First-principles data

2H-CdI₂ in P-3m1, No. 164 was studied in optB86b-vdW, where its calculated VBM–CBM gap equals 2.22 eV. In experiments on it, the band gap is 3.48 eV (an indirect gap, at 77 K, by optical absorption, on a single crystal).
PdPtGe2Se2 in P21 was studied in DFT-HSE06, where its calculated VBM–CBM gap equals 0.41 eV.
Within DFT-r2SCAN, HfTi₂O₃ in P-62m, No. 189 is found to have a calculated VBM–CBM gap of 0.00 eV.
Within DFT-HSE06, KBe2(CO3)2F in R3 is found to have a calculated VBM–CBM gap of 7.38 eV.
Within DFT-r2SCAN, LiCu₂P₂ in I4/mmm, No. 139 is found to have a calculated VBM–CBM gap of 0.00 eV.
Within DFT-r2SCAN, HfTc₇Ga in Fmm2, No. 42 (no spin) is found to have a calculated VBM–CBM gap of 0.00 eV.
Within DD-r2SCANH with spin-orbit coupling, Cs2BrCl5 in P2/m is found to have a calculated VBM–CBM gap of 4.83 eV.
SbSeI in F-43m, No. 216 was studied in DFT-HSE06, where its calculated VBM–CBM gap equals 1.86 eV. Experimentally, SbSeI (Pnma) has a band gap of 1.71 eV.